DFT results

[PET-OMat-S (machine-learned potential)] Pd3Au2In2 [C2/m]: atomic volume = 18 A^3/atom
[PBEsol] CdPtIr5La2 [Cm], at 10 gigapascals: atomic volume = 18 A^3/atom
[r²SCAN] SnNiPd [P-62m]: atomic volume = 16 A^3/atom
[r²SCAN] SbSnPS6 [R3]: atomic volume = 22 A^3/atom
[PET-MAD-S 1.6 (machine-learned potential)] Ag2CuPTe4 [I-4]: atomic volume = 29 A^3/atom
[rev-vdW-DF2] WNbSe5 [P21/m], ε_biax = +2.4% in the (100) plane: atomic volume = 22 A^3/atom
[PBEsol] In2Pd2Au7 [Immm]: atomic volume = 18 A^3/atom
[LDA] Ti2CoPt2Si4 [P-3m1]: atomic volume = 15 A^3/atom
[r²SCAN+rVV10] Ni2TiZr2Si3 [Cmc21]: atomic volume = 15 A^3/atom
[rVV10] C7H9NO2S [P1], at 2 gigapascals (remark: doubtful: the cell isn't fully relaxed): atomic volume = 9 A^3/atom [experiment: C7H9NO2S (P1) at ambient pressure: volume = 10.14 Å³/atom (295 K, diffraction)]
[r²SCAN] PbZnCdMgS4 [I-4]: atomic volume = 25 A^3/atom
[PBEsol] Zr2Ta2NbCo [C2/m], -1% uniaxial strain along [001]: atomic volume = 18 A^3/atom
[PET-OMat-S (machine-learned potential)] Al5RuCu4 [P4/mmm]: atomic volume = 13 A^3/atom
[r²SCAN+rVV10] CoNbSe2 [P-4m2], ε_biax = +3.6% in the (001) plane: atomic volume = 22 A^3/atom
[HISS] W5Ta4 [I4/mmm]: atomic volume = 17 A^3/atom
[HSE06] WAs [Cmcm], ε_biax = +1.5% in the (001) plane: atomic volume = 16 A^3/atom